DFT-HSE06 predicts that Ti3TaO [Pm-3m, no. 221] (remark: without LO-TO splitting) has a highest Γ-point phonon frequency of 545 1/cm.
DFT-HSE06 gives RbAcS2 [P6_3/mmc, no. 194] a K0 of 35 GPa.
DFT (LDA) gives In5Ni [P4/mmm, no. 123] an electronic density of states near the Fermi level (within about 0.2 eV) of 0.546 states/eV per atom.
DFT-r2SCAN gives Hg4ZnSe2Te3 [Imm2, no. 44] (remark: without LO-TO splitting) a highest Γ-point phonon frequency of 179 1/cm.
DFT-r2SCAN gives K3NaTe4O10 [Pm, no. 6] (remark: without LO-TO splitting) a highest Γ-point phonon frequency of 826 1/cm.
DFT-PBEsol predicts that CsTaOBrCl3 [P1, no. 1] has a ΔEf of -1.88 eV atom⁻¹.
SCAN+rVV10 gives magnesium metasilicate post-perovskite (+1% axial strain in the [010] direction) an energy relative to the unstrained structure of 0.934 meV atom⁻¹ and a uniaxial stress (tension positive) of 4.185 GPa.
DFT-r2SCAN predicts that YZn3Co2 [Cmmm, no. 65] has a unit-cell parameter a of 4.902 Å, a b-axis lattice constant of 9.111 Å, a c of 4.122 Å, a crystal density of 7.269 g/cm^3 and an average distance from each atom to its closest neighbor of 2.554 Å.
DFT-HSE06 predicts that MgCdPbZnSe4 [I-4, no. 82] (-1% axial strain in the [110] direction) has a calculated bandgap energy of 1.93 eV.
DFT-PBEsol gives Fe5Co [P-62m] an average volume per atom of 9.8 Å³ per atom.
DFT-HSE06 gives CdMgZnSSe2 [Cc, no. 9] (+1.5% axial strain in the [010] direction) a calculated Eg (direct) of 2.639 eV.
HISS+SOC predicts that ScSbSe [P4/nmm, no. 129] (uniaxially strained by +4.5% along [001], zero transverse strain) has an electronic density of states near the Fermi level (within about 0.2 eV) of 0.354 states/eV per atom, an energy relative to the unstrained structure of 16.29 meV atom⁻¹ and a uniaxial stress (tension positive) of 4.463 GPa.
DFT (LDA) predicts that InAl3Sb2As2 [R3m, no. 160] has a calculated bandgap energy of 0.20 eV.
optB88-vdW predicts that KNaPb2Br6 [R3, no. 146] (remark: doubtful: it includes the strain energy of another functional's geometry) has a ΔEf of -1.50 eV atom⁻¹.
DFT-HSE06 predicts that chalcopyrite AgGaSe2 [I-42d] (at 3 GPa) (remark: without LO-TO splitting) has a highest Γ-point phonon frequency of 261 1/cm. Measurements on AgGaSe2 (I-42d) at ambient pressure find a highest zone-centre phonon of 252 cm⁻¹ (by infrared spectroscopy).
DFT-r2SCAN predicts that Lu3ScSe3O4 [Amm2, no. 38] (remark: doubtful: the k-mesh, or the interpolation on it, may be too coarse) has a me* of 0.09 mₑ.
r2SCAN+D3(BJ) predicts that CBiO3 [R-3m, no. 166] (remark: without LO-TO splitting) has a highest Γ-point phonon frequency of 1485 1/cm.
DFT-PBEsol predicts that Ta2Zr2CN [P3m1] has a calculated bandgap energy of 0.00 eV.
DFT-HSE06 gives In5Ga2P5As2 [R3m, no. 160] (at a pressure of 1 GPa) a unit-cell parameter a of 4.107 Å, a c of 70.64 Å, a crystal density of 4.915 g/cm^3, an average distance from each atom to its closest neighbor of 2.476 Å, a shortest P–neighbor distance in the first coordination shell of 2.356 Å and a longest P bond length in the first coordination shell of 2.549 Å.
AM05 predicts that ScCuAl2 [P4/mmm] has an average volume per atom of 15.9 Å³ per atom.
DFT-r2SCAN predicts that ScGaF6 [Fm-3m, no. 225] has a ΔEf of -3.58 eV atom⁻¹.
DFT-PBEsol predicts that WMo [Fd-3m] has an orientationally averaged unscreened plasma frequency of 7.714 eV and a direction-averaged ρλ of 7.536 10⁻¹⁶ Ω m².
revM06 gives PdTeO3 [P2_1/m, no. 11] a calculated bandgap energy of 4.39 eV.
DFT-PBEsol gives MnCd3Se4 [P-42m, no. 111] a max. atomic spin moment ms of 4.195 Bohr magnetons.